First-principles data

ordered CuAlTe$_{1.5}$S$_{0.5}$ [C2, #5] by r²SCAN+rVV10 and r²SCAN => peak electromechanical coupling k² of the shear thickness mode 0.1 %, maximum e$_{31}$,f 0.05 C m⁻², maximum piezoelectric energy-harvesting figure of merit (FOM) 0 GPa
Ba$_{3}$Fe$_{2}$O$_{6}$ (barium iron oxide) [I4/mmm, #139] by r²SCAN+U and HSE06 => highest polar LO phonon frequency 638 1/cm
Ag$_{2}$SnSeS$_{2}$ [Cmc2$_{1}$, #36] by r²SCAN+rVV10 => average on-site IFC (Ag) 48 N/m, average on-site IFC (Sn) 200 N/m, average on-site IFC (Se) 107 N/m, average on-site IFC (S) 129 N/m
MgScCrS4 [Imma] by r2SCAN => maximum phonon frequency 411 1/cm, highest longitudinal-optic mode frequency at the Brillouin zone centre 411 1/cm, DOS-weighted average phonon frequency ω$_{av}$ 242 1/cm, Debye temperature from the first moment of the phonon density of states 465 K, largest gap in the vibrational density of states (VDOS) 0 1/cm, vibrational zero-point energy 45.1 meV per atom
BaGe$_{4}$O$_{9}$ [P321, #150] by r2SCAN => mean atomic volume 13.3 A^3/atom; vs experiment: BaGe4O9 (P3): volume 13.17 Å³/atom (diffraction)
spinel Y$_{2}$MgS$_{4}$ by r2SCAN => band center of the strongest IR absorption 201 1/cm, highest infrared intensity among the vibrational modes 2137 km/mol, total intensity of the IR-active modes 3591 km/mol, highest polar LO phonon frequency 370 1/cm
MnGaTaO6 [P42nm] by r²SCAN+U and HSE06 => highest polar LO phonon frequency 830 1/cm
YMnInS$_{3}$ (yttrium manganese indium sulfide) [Cmcm, #63] by r2SCAN (remark: has imaginary modes; without LO-TO splitting) => maximum zone-center phonon frequency (no LO-TO splitting) 334 1/cm